With r²SCAN's bands fitted to HSE06's (with spin-orbit coupling), we obtain for cubic Cu$_{3}$TaPdTe$_{4}$ (P$\bar{4}$3m, #215) (temperature: 300, bands: hse06, carriers: electrons, doping: 19) a HSE06+SOC band gap of the bands used of 1.45 eV.
With DFT (r2SCAN), we obtain for C15 ScIr2 (Fd-3m) a heat of formation of -0.82 eV per atom. Experimentally, it has a formation enthalpy of -198.9 kJ/mol (powder, direct synthesis calorimetry).
Calculations on tetragonal RbAuH$_{2}$ (I4/mcm, #140) with hybrid DFT (HSE06) yield a computed E$_{g}$ of 2.15 eV.
Calculations on trigonal CaNb$_{2}$As$_{2}$P (P$\bar{3}$m1, #164) with DFT (PBE) yield a minimum directional plasma frequency of 1.33 eV, an intraband plasma frequency maximised over crystal directions of 3.53 eV, an rms group velocity of electrons at the Fermi energy of 3.56 10⁵ m/s, a resistivity–mean free path product of 21.6 10⁻¹⁶ Ω m², a best-axis resistivity scaling figure of merit ρ$_{0}$ × λ of 15.8 10⁻¹⁶ Ω m² and a resistivity × electron MFP, worst axis of 80.6 10⁻¹⁶ Ω m².
With DFT (r2SCAN), we obtain for clinopyroxene CaZnGe$_{2}$O$_{6}$ a magnetization M of 0.00 Bohr magnetons per atom.
With r²SCAN+rVV10, we obtain for monoclinic SrZnSb$_{2}$ (P2$_{1}$/m, #11) a magnetization M of 0.00 Bohr magnetons per atom.
Calculations on Hf2AuSb3 (P-4m2) with DFT (r2SCAN) yield a heat of formation of -0.47 eV per atom.
Calculations on rhombohedral Zr$_{3}$BeC$_{3}$ (R3m, #160) with DFT (PBE) yield a magnetization M of 0.00 Bohr magnetons per atom.
Calculations on tetragonal Ba$_{4}$TlGa (P4/mmm, #123) with DFT (r2SCAN) yield a cell volume per atom of 46.1 Å³ per atom.
Calculations on La5Ge3 (P63/mcm) with DFT (r2SCAN) yield a heat of formation of -0.81 eV per atom.
Calculations on half-Heusler ScAuSn (F-43m) (temperature: 300, carriers: electrons, doping: 19) with DFT (r2SCAN) yield a second-best-axis μ$_{n}$ at 300 K computed with AMSET of 661 cm²/Vs, a conduction-band deformation potential of 1.1 eV, an AMSET input high-frequency relative permittivity of 18.2, a static dielectric constant ε$_{s}$ (AMSET input) of 19.9 and a ħω_po of 23 meV.
Calculations on MgNiSn (F-43m) with r²SCAN, for the best-conducting or the mean polarisation yield a ħω_p of the lowest plasmon (most conductive polarisation or polarisation average) of 14.35 eV.